{"formula": "Na5MnO4", "sg": "#31", "xc": "PBE+U", "formation energy [eV per atom]": -1.68}
{"formula": "MoWTe4", "sg": "#12", "case": "+2.4% uniaxial strain parallel to [010]", "xc": "rev-vdW-DF2", "lattice constant a [Å]": 28.67, "lattice constant b [Å]": 3.621, "lattice constant c [Å]": 6.094, "density [g/cm³]": 8.491, "mean distance to the nearest neighbour [Å]": 2.728, "shortest distance from W to its first shell of neighbours [Å]": 2.728}
{"formula": "KLaHf2Se6", "sg": "#123", "xc": "GGA-PBE", "volume [Å³ per atom]": 28.5}
{"formula": "moissanite-6H (SiC)", "xc": "GFN1-xTB (tight binding)", "volume [Å³ per atom]": 11.3, "experiment": "volume = 10.36 Å³/atom (6-layer polytype, diffraction)"}